Computed values

Compound  Space group  observed  Functional  Remark  Result
C18H32Cl2N12O4Zn  P-1  -  r2SCAN+rVV10  -  E_hull 160 meV per atom; E_coh per atom 4.45 eV/atom; mass per unit volume 1.55 g/cc
IrNiZr2  Pmn21  -  r²SCAN  -  Zr 4d partial density of states at the Fermi level per eV per Zr atom 1.05; Ni 3d partial density of states at the Fermi level per eV per Ni atom 0.42; Ir 5d partial density of states at the Fermi level per eV per Ir atom 0.24
Al4PdIrCa2  Amm2  -  r²SCAN  -  bare conduction-electron plasma energy Ep 4.41 eV; smallest principal Drude plasma energy ħω_p 3.16 eV; lowest bulk plasmon energy 14.29 eV; −ε1/ε2 at 633 nm 0.69; solar absorptivity of the opaque material 39 %; luminous transmittance of a 10 nm thick film 43 %
AlGa2Au6  P-62m  -  r²SCAN  -  density of states at the Fermi level with spin-orbit coupling 0.29 per eV per atom
K2PdF6  P-3m1  -  r²SCAN  -  closest Pd–F contact distance 1.92 Å; closest K–F contact distance 2.82 Å
SrPd3Sb  Imma  -  r²SCAN  -  E_form -0.67 eV/atom
VTeF2  P2/c  -  r2SCAN+U+rVV10  -  DOS at the Fermi level 0.20 per eV per atom
MnMgB4  Cmmm  -  r²SCAN  -  B–B nearest-neighbor distance 1.71 Å; closest Mn–B contact distance 2.16 Å; closest Mg–B contact distance 2.50 Å
Al4Zn7Ag  P-3m1  -  r²SCAN  -  Zn–Zn nearest-neighbor distance 2.65 Å; closest Zn–Al contact distance 2.71 Å; closest Ag–Zn contact distance 2.75 Å
double perovskite ReInSr2O6  -  -  r²SCAN  -  electron DOS mass mde 1.8 mₑ; effective density of states at the conduction band edge at room temperature 5.8e+19 cm⁻³; separation between the lowest conduction band and the next one of the same spin 0.13 eV; ΔE from CBM to opposite-spin CBM 0.80 eV; mh* 3.0 mₑ; density of states effective mass of holes 2.6 mₑ
CrMgLa2O6  P-1  -  r2SCAN+U  -  antiferromagnetic ordering temperature 12 K; TMF 15 K; paramagnetic Curie temperature θp -10 K; magnon energy bandwidth 4.6 meV; largest spin-wave velocity 2.2 km s⁻¹; minimum magnon velocity v_min 1.2 km s⁻¹
Sn3NiBa  Pmn21  -  r²SCAN  -  lightness (L*) 81; redness (a*) 0.00; b* value 4; C*ab 4
Rb2BrF6  C2/m  -  r2SCAN shifted to the HSE06 gap  -  static index of refraction (electronic only) 1.77; optical dielectric constant 3.13; index of refraction at 589 nm 1.93; long-wavelength birefringence 0.305; Δn at 589 nm 0.603; photon energy hν at the 1 per micron onset of direct absorption 2.35 eV
Al6Ga12Zn  R-3  -  r²SCAN  -  E_form 0.10 eV/atom
Ba4AsSeI2  P2/m  -  r2SCAN+rVV10  -  closest Ba–As contact distance 3.21 Å; closest Ba–Se contact distance 3.27 Å; closest Ba–I contact distance 3.57 Å
ordered Ba0.5Ca0.5MgIn  P-3m1  -  r²SCAN  -  intraband plasma frequency 3.12 eV; r.m.s. Fermi speed 4.93 ×10⁵ m/s; figure of merit ρ0λ 26.2 ×10⁻¹⁶ Ω m²; plasma frequency along the direction where it is lowest 2.80 eV; maximum plasma frequency 3.26 eV; electrical resistivity times electron mean free path (ρ·λ) for transport along the best axis 24.6 ×10⁻¹⁶ Ω m²
Ga2Pt9Mg  P4/mmm  -  r²SCAN  -  closest Pt–Ga contact distance 2.76 Å; Pt–Pt nearest-neighbor distance 2.76 Å; closest Mg–Pt contact distance 2.77 Å
BiNiPtO6  P42nm  -  HSE06  -  theoretical Eg (direct) 0.98 eV
HfTiTaPd  P4mm  -  r²SCAN  -  V/N 17.6 Å3/atom
C10H16O4  P21  -  r2SCAN+rVV10  -  me* 6.00 mₑ
AgCa2F6  P42/mnm  -  HSE06  -  theoretical Eg 2.68 eV
RbKGeI4  I4mm  -  r2SCAN+rVV10  -  E_hull 54 meV per atom; E_coh per atom 2.73 eV/atom; mass per unit volume 3.91 g/cc; E_form (SOC) -1.051 eV/atom
Pt8La3Sr  R3m  -  r²SCAN  -  principal component of the electric field gradient at the strontium site -0.21 ×10²¹ V/m²; strontium electric field gradient (EFG) asymmetry parameter 0.00; magnitude of CQ(Sr) 1.56 MHz; highest NQR transition frequency for Sr 0.259 MHz
Ir6Sc5Y  Cmmm  -  r²SCAN  -  E_form -1.05 eV/atom
In3TmSm2Se6  C2/m  -  r2SCAN+rVV10  4f levels left out  E_hull 60 meV per atom; mass per unit volume 6.28 g/cc
PtNiFe2  Pmmm  -  r²SCAN  -  average Bader charge of Fe 0.55 e; average Bader charge of Ni -0.18 e; average Bader charge of Pt -0.92 e
ordered LiTiNiGa0.5Al0.5  P-4m2  -  r²SCAN  -  average Bader charge of Li 0.81 e; average Bader charge of Ti 1.23 e; average Bader charge of Ni -2.16 e; average Bader charge of Ga -0.68 e; average Bader charge of Al 0.92 e
GaNi9Hf2  P4/mmm  -  r²SCAN  -  occupation n_5d per Hf atom 3.3; hafnium 5d band centre (filled states only, Fermi level at zero) -3.22 eV; occupation n_3d per Ni atom 8.9; nickel 3d band centre (filled states only, Fermi level at zero) -1.98 eV; occupation n_4s per Ga atom 1.3; gallium 4s band centre (filled states only, Fermi level at zero) -7.45 eV
V2ZnMgBaO8  Iba2  -  r2SCAN + spin-orbit coupling  -  spin splitting of the valence band 0.00 meV; spin splitting of the conduction band 0.00 meV
BaSc4Al5  P4/mmm  -  r²SCAN  -  optical dielectric constant (real part, 633 nm) -3.2; ε2 at 633 nm 25
ordered SrHf0.75Ti0.25O3  P-1  -  r²SCAN  -  principal component of the electric field gradient at the titanium site 0.49 ×10²¹ V/m²; titanium electric field gradient (EFG) asymmetry parameter 0.69; magnitude of CQ(Ti) 2.93 MHz; highest NQR transition frequency for Ti 0.597 MHz
double perovskite IrMgLa2O6  -  Curie-Weiss temperature -19 K (from the magnetic susceptibility, on a polycrystal)  r²SCAN  -  Curie temperature (Tc) 24 K; TMF 31 K; paramagnetic Curie temperature θp 31 K; magnon energy bandwidth 27 meV; stiffness constant D in the magnon dispersion E = Dq² 77 meV Å²; exchange stiffness 0.25 pJ/m